{"compound": "monoclinic ordered YTa0.5Nb0.5O4", "space_group": "C2", "method": "revTPSS", "electron effective mass [m_e]": 3.34}
{"compound": "SnPtS2Se2", "space_group": "Pm", "method": "PBE+D3(BJ)", "remark": "doubtful: the gap is so narrow that the bands may be inverted", "electron effective mass [m_e]": 0.66}
{"compound": "indium (In)", "system": "slab model of the (110) surface, ~13 Å thick, outermost In replaced by W", "method": "PW91", "density of states within about 0.2 eV of the Fermi level [states/eV per atom]": 1.139}
{"compound": "Sn3S2Se4", "space_group": "R3", "system": "sheet, 2 layers", "method": "DFT-PBE", "remark": "doubtful", "ionization potential [eV]": 6.23}
{"compound": "IrRh4Al5", "space_group": "P4/m", "system": "Ga substituting for Al (next to 8 Rh), 1 in 15", "method": "PET-MAD-S 1.6 (machine-learned potential)", "substitution energy [eV]": 0.86}
{"compound": "TiTaS2", "space_group": "Imm2", "system": "(100) surface, 8.2 Å film", "method": "DFT-PBEsol", "work function [eV]": 3.91}
{"compound": "tetragonal ScNi2Si2 (100) surface", "space_group": "I4/mmm", "system": "slab thickness = 3.8 Å", "method": "DFT-PBE", "work function [eV]": 4.50}
{"compound": "B1 scandium monosulfide", "method": "PET-OMAD-S (machine-learned potential)", "volume [Å³/atom]": 17.0, "lab value": "volume 17.23 Å³/atom (diffraction)"}